DFT results

formula, symmetry, case, lab value, theory, remark, volume per atom [Å³/atom]
SiO2 (silica), P2_1, pressure: 16 GPa, SiO2 (P3221) at ambient pressure: volume 13.03 Å³/atom (diffraction), DFT (r2SCAN), -, 11
Ge2Si3, Imma, -, -, DFT (PBEsol), -, 21
MnFe2Pd, I4/mmm, -, -, DFT (r2SCAN), not the ground state, 14
SrCa5Sb3At3, Cm, at 6 GPa, -, DFT (r2SCAN), -, 32